DFT results

With GGA-PBEsol, we obtain for Sc2ZnO4 (R3m) a volume of 12.2 Å³/atom.
Calculations on orthorhombic CaMgF4 (Cmc2_1) with GGA-PBE yield a volume of 13.0 Å³/atom.
With RPBE, we obtain for monoclinic ordered Mg0.25Zn0.75S (Pm) (under uniaxial strain of -2.4% in the [010] direction) a volume of 21.9 Å³/atom.
Measurements on SrGaSnH (P3m1) find a volume of 22.59 Å³/atom (diffraction). With GGA-PBE, we obtain for trigonal SrGaSnH (P3m1) a volume of 22.6 Å³/atom.